Formula & Symmetry & System & Functional & Remark & Result & measured \\
\hline
WTa$_{2}$C$_{3}$ & Immm, orthorhombic & - & RPBE & - & density of states within about 0.2 eV of the Fermi level 0.369 states/eV per atom & - \\
In2Al2PAs3 & Cm & -0.8% uniaxial strain along [010] & DFT-PBEsol & - & calculated band gap 0.8 eV & - \\
Al$_{2}$GaInSbAs$_{3}$ & Pm, monoclinic & under an applied pressure of 3 GPa & DFT-PBEsol & - & volume 25 Å³/atom & - \\
Cu3Au-type PtNi$_{3}$ & - & - & DFT (LDA) & - & net magnetic moment 0.5 μB/atom & saturation moment per atom = 0.415 μB (Cu3Au type, 0 K, ordered state) \\
Hf2S2SeTe & - & sheet, +2.4% biaxial strain in its plane & DFT-PBE & - & calculated smallest direct gap 0.323 eV & - \\
Bi$_{2}$STe$_{2}$ & R3m, rhombohedral & - & HSE06@PBE & - & calculated band gap 0.9 eV & Bi2STe2 (R-3m): band gap = 0.22 eV (polycrystal, from the Seebeck coefficient against temperature) \\
Au$_{3}$Y$_{3}$Sb$_{4}$ & I-43d, cubic & biaxial ε$_{∥}$ = -2.4%, (001) plane & HSE06@PBE & - & calculated band gap 0.9 eV & - \\
Si3N4 & Fd-3m & on the lattice of Ge3N4 & DFT-PBEsol & - & lowest optical phonon at the zone centre (negative if imaginary) 238.9 cm⁻¹; mean electronic relative permittivity 6.141; long-wavelength refractive index (mean over directions) 2.478; birefringence (extraordinary less ordinary index) 0.000 & unstrained Si3N4 (amorphous): refractive index = 2 (at 1060 nm, 298 K); unstrained Si3N4 (phase not stated): electronic permittivity = 4 \\
ScSbSeTe$_{2}$ & - & ultrathin sheet, biaxial in-plane strain ε = -2.4% & DFT-PBEsol & doubtful & electron affinity 4.7 eV & - \\
CuIn$_{2}$ & Fm-3m, cubic & optimized at 20 GPa from an initial I4/mmm cell & PBE+D3(BJ) & - & volume 17 Å³/atom & - \\
Ta$_{2}$LiCsO$_{6}$ & Pmm2, orthorhombic & - & SevenNet-0 (machine-learned potential) & - & bulk modulus 34 GPa & - \\
AgCuRu & I4mm, tetragonal & biaxial ε$_{∥}$ = +1.5%, (110) plane & DFT-PBEsol & - & strain normal to the (110) plane -1.934 % & - \\
perovskite RbMnF3 & Pm-3m & - & DFT-PBEsol & - & volume 15 Å³/atom & - \\
AlBiO$_{3}$ & R3m, rhombohedral & biaxial ε$_{∥}$ = -1.5%, (0001) plane & PET-OMat-S (machine-learned potential) & - & energy relative to the unstrained cell 5.831 meV/atom; mean in-plane stress, positive in tension -5.586 GPa & - \\
Zn$_{8}$S$_{7}$Se & P3m1, trigonal & +3% uniaxial deformation along [0001], cell otherwise fixed & DFT (LDA) & - & energy relative to the unstrained cell 6.915 meV/atom; uniaxial stress, positive in tension 4.431 GPa & - \\
Al$_{3}$PAs$_{2}$ & Imm2, orthorhombic & fixed Ga$_{3}$PAs$_{2}$ cell & PBE+D4 & - & hole mass (harmonic mean over directions) 0.265 m_e & - \\
SiO$_{2}$ & P4$_{2}$/mnm, tetragonal & fixed GeO$_{2}$ cell & SevenNet-0 (machine-learned potential) & - & bulk modulus 87 GPa & unstrained SiO2 (amorphous, fused quartz): bulk modulus = 36.4 GPa (ultrasonic) \\
Ni$_{2}$BiInO$_{6}$ & R3, rhombohedral & - & HSEsol & doubtful: a missing or small moment may come from starting with too little spin, or none & calculated band gap 0.0 eV & - \\
SiGe & P3m1, trigonal & biaxial ε$_{∥}$ = +1.2%, (0001) plane & GFN1-xTB (tight binding) & - & calculated smallest direct gap 0.260 eV & - \\
CoAg & P-6m2 & -3% biaxial strain in the (11-20) plane, other dimensions held & DFT-PBEsol & - & calculated band gap 0.0 eV & - \\
Sb$_{4}$S$_{3}$Te$_{3}$ & C2/m, monoclinic & - & PET-OMat-S+D3(BJ) (machine-learned potential) & without LO-TO splitting & highest zone-center phonon frequency 244 cm-1 & - \\
wurtzite AlAs & - & - & SCAN & without LO-TO splitting & highest zone-center phonon frequency 374 cm-1 & AlAs (zinc blende, F-43m): highest zone-centre phonon = 363 cm⁻¹ (Raman) \\
Y3Si6N11 & P4bm & -2.25% biaxial strain in the (110) plane & DFT-PBEsol & - & mean electron effective mass 1.97 m_e & - \\
β-Cu2P2O7 & C2/m & - & DFT-PBEsol & - & volume 11 Å³/atom & volume = 10.91 Å³/atom (diffraction) \\
RbC$_{8}$ & Fddd, orthorhombic & -0.75% axial strain in the [010] direction & DFT-r2SCAN & - & energy relative to the unstrained cell 1.402 meV/atom; uniaxial stress, positive in tension -4.518 GPa & - \\
ZnGaInO$_{4}$ & R3m, rhombohedral & - & MACE-MPA-0+D3(BJ) (machine-learned potential) & - & volume 12 Å³/atom & - \\
TiZrPb$_{2}$O$_{6}$ & P4mm, tetragonal & - & DFT-PBEsol & - & mean electron effective mass 0.90 m_e & - \\
Ni$_{11}$Fe$_{4}$Mn & Cm, monoclinic & biaxial ε$_{∥}$ = -1.2%, (010) plane & DFT-PBE & - & density of states within about 0.4 eV of the Fermi level 1.004 states/eV per atom; spin polarisation near the Fermi level -44.91 %; largest spin moment on one atom 3.003 μB; energy relative to the unstrained cell 2.317 meV/atom; mean in-plane stress, positive in tension -2.876 GPa & - \\
SnSiGe$_{2}$ & P3m1, trigonal & - & DFT (LDA) & - & density of states within about 0.2 eV of the Fermi level 0.044 states/eV per atom & - \\
Hf$_{5}$S$_{6}$Se$_{4}$ & P-3m1, trigonal & P-3m1 ordering, 40% unlike pairs & PET-MAD-S 1.6+D3(BJ) (machine-learned potential) & - & volume 23 Å³/atom & - \\
GeSSe & - & ultrathin sheet, fixed SnSSe cell & DFT-PBE & - & calculated smallest direct gap 0.347 eV & - \\
Mg3SSeTe & P3m1 & - & PW91 & - & mean electron effective mass 0.21 m_e & - \\